Simulation summary

crystal, symmetry, system, measured, method, remark, result
YPt2Pd, P4/mmm, "Ni substituting for Pt, 1 in 16", -, GGA-PBEsol, -, DOS near EF (about ±0.4 eV) 0.715 states/eV per atom
rhombohedral molybdenum diboride, -, "vanadium substituting for Mo, 1 of 8 replaced", -, GGA-PBEsol, -, ΔE_sub -0.58 eV
monoclinic VWS4, #8, "2D sheet, number of layers: 2", -, r2SCAN+D3(BJ), -, electron work function 6.01 eV
(10-10)-oriented hexagonal InCu2Mg surface, #194, 11.3-Å-thick slab, -, mBEEF, -, electron work function 3.99 eV
(10-10)-oriented trigonal Zn2Ni3Hf surface, #164, 10.8-Å-thick slab, -, GGA-PBEsol, -, electron work function 4.00 eV
trigonal MoZr2HfN4, #156, -, -, r2SCAN+SOC, -, DOS near EF (about ±0.4 eV) 0.503 states/eV per atom
tetragonal B5N4P, #82, -, -, PET-OMAD-S (machine-learned potential), -, incompressibility 291 GPa
InAg4Au, -, "thin film exposing the (100) face, thickness t ≈ 13 Å (ordered-cell indices), Cu substitution at the outermost Ag sites", -, HSE06, -, electron work function 4.53 eV
orthorhombic SnPbTe2, #51, "neutral point defect Sn_Pb, 32-atom supercell, referenced to the pure elements", -, r²SCAN, -, energy of formation 0.55 eV
monoclinic KGeF3, #11, -, -, HSE06, -, shortest nearest-neighbor distance 1.836 Å
tetragonal VNb2Si2, #127, "neutral point defect v_Si, 30-atom supercell", -, MS-B86bl, -, DOS near EF (about ±0.4 eV) 0.594 states/eV per atom
InGaZnO4, R3m, "Be substituting for Zn, 1 in 7", "undoped InGaZnO4 (R-3m): band gap = 3.27 eV (powder, optical gap)", HSE06, -, computed widest gap in the density of states around EF 3.207 eV; computed gap between the highest occupied and lowest unoccupied levels 3.207 eV
(110)-oriented tetragonal Pt2ZrSr surface, #123, 4.8-Å-thick slab, -, r²SCAN, -, electron work function 2.90 eV
triclinic Sn3Au8Ca3, #2, "neutral point defect Sn_Ca (next to 12 Au and 4 Sn), 28-atom supercell, referenced to the pure elements", -, LDA, doubtful: it includes the strain energy of another functional's geometry, energy of formation 2.49 eV
Ba4PI5, C2/m, "(100) surface, 10.1 Å film", -, r²SCAN, -, E_vac − E_CBM 2.69 eV
(100)-oriented tetragonal CuHfSiAs surface, #129, 3.6-Å-thick slab, -, r2SCAN+SOC, -, computed band gap 0.00 eV
Au3Sn2Sb2, C2/m, -, -, BLYP, -, DOS near EF (about ±0.2 eV) 0.418 states/eV per atom
Sc4AsS3, I4/mmm, -, -, MS0, -, DOS near EF (about ±0.4 eV) 0.455 states/eV per atom
Ag20FeCu11, I4mm, -, -, r²SCAN, -, DOS near EF (about ±0.4 eV) 0.328 states/eV per atom; degree of spin polarisation around EF -15.85 %; largest local magnetic moment (spin contribution) 3.151 μB
tetragonal Al4Co3Ir, #123, -, -, LDA, "doubtful: the average over energy may be far from the value at the Fermi level itself, and can even change the other way", DOS near EF (about ±0.4 eV) 0.421 states/eV per atom
K2NiF4-type dicalcium silicate, -, "point defect Sn_Ca, 1 of 10 replaced", -, optPBE-vdW, -, computed widest gap in the density of states around EF 3.786 eV; computed gap between the highest occupied and lowest unoccupied levels 3.786 eV
Zn7Al, P-6m2, "In substituting for Zn (site 3 of 3), 1 in 21", -, HSE06, -, DOS near EF (about ±0.4 eV) 0.215 states/eV per atom
Y6AsPSb4, Cmmm, -, -, r2SCAN-L, -, volume 27.6 Å^3/atom
tetragonal CuGdOSe, #129, -, -, r²SCAN, -, net magnetic moment μ 1.75 Bohr magnetons per atom